First-principles data

HSE06 gives rhombohedral In3Al2N2P3 (#160) (-1.2% uniaxial strain along [1-100]) a computed band gap of 0.00 eV.

mBJ gives cubic NaSr2O6I (#225) a computed band gap of 4.92 eV.

HSE06 predicts that B5N2P2As (I-4m2) (-3% uniaxial strain along [001]) has a computed band gap of 0.93 eV.

HSE06 gives orthorhombic Ta2Mo3W (#65) a computed band gap of 0.00 eV.

r2SCAN+D3(BJ)-ATM predicts that monoclinic Li5TaO5 (#12) has a computed band gap of 4.34 eV.

HSE06 gives monoclinic CO2 (#5) (-1% biaxial strain in the (001) plane) a computed band gap of 10.11 eV.

HSE06 predicts that orthorhombic TaRh2 (#63) (on the lattice of TaPt2) has a computed band gap of 0.00 eV.

In the lab, Si0.5Ge0.5 (alloy, amorphous) shows an optical gap of 1.43 eV (film, hydrogenated a-Si,Ge:H, about 50 at.% Ge, magnetron sputtered, Tauc plot). HSE06 gives hexagonal SiGe (#187) (-0.5% biaxial strain in the (0001) plane) a computed band gap of 0.91 eV.

rev-vdW-DF2 predicts that rhombohedral RaIn2Br6 (#146) has a computed band gap of 2.30 eV.

LDA (VWN) gives tetragonal Mg3BeN2O (#123) a computed band gap of 1.33 eV.

Experimentally, unstrained Cu2ZnSnSe4 (I-4) has a band gap of 1.0 eV (direct). HLE16 predicts that kesterite Cu2ZnSnSe4 (I-4) (-2% uniaxial strain along [001]) has a computed band gap of 0.57 eV.

HISS+SOC predicts that rhombohedral SnSi3Ge4 (#160) has a computed band gap of 0.51 eV.

PBEsol gives monoclinic CrMoAu10 (#12) (remark: doubtful) a computed band gap of 0.00 eV.

HISS+SOC gives tetragonal AgHg2GaS4 (#121) (+1% biaxial strain in the (001) plane) a computed band gap of 1.70 eV.

rSCAN predicts that Hf2PdIn (P4/mmm) (on the lattice of Hf2CuIn) has a computed band gap of 0.00 eV.

HISS predicts that orthorhombic Hf2CoP (#38) has a computed band gap of 0.00 eV.

Measurements on In0.75Ga0.25P (P63mc) find a band gap of 1.6 eV (nanostructure, 10 K, photoluminescence assigned to band-to-band emission). HISS gives rhombohedral In3GaP4 (#166) a computed band gap of 0.00 eV.

Experimentally, GaS (3-layer polytype, R-3m) has a band gap of 2.55 eV (film, room-temperature photoluminescence). N12-SX gives rhombohedral GaS (#166) (+2.25% shear strain between [1-100] and [0001]) a computed band gap of 2.62 eV.

HISS+SOC gives tetragonal Rh2PtIn (#139) a computed band gap of 0.00 eV.

In experiments on GaAl2N3 (alloy, P63mc), the band gap is 4.87 eV (film, optical transmittance and reflectance). LDA gives tetragonal GaAl2N3 (#119) (+0.8% uniaxial strain along [100]) a computed band gap of 3.22 eV.

When ZnAl2Se4 (I-4) is measured, the band gap is 3.5 eV (single crystal, 298 K). PBEsol+D3 gives tetragonal ZnAl2Se4 (#111) a computed band gap of 1.99 eV.

LDA predicts that orthorhombic ScAlN2 (#26) has a computed band gap of 1.61 eV.

GW (G₀W₀@HSE06) gives BaPtWO6 (P312) a computed band gap of 3.86 eV.

LDA gives monoclinic Y6N3S2O (#12) a computed band gap of 0.00 eV.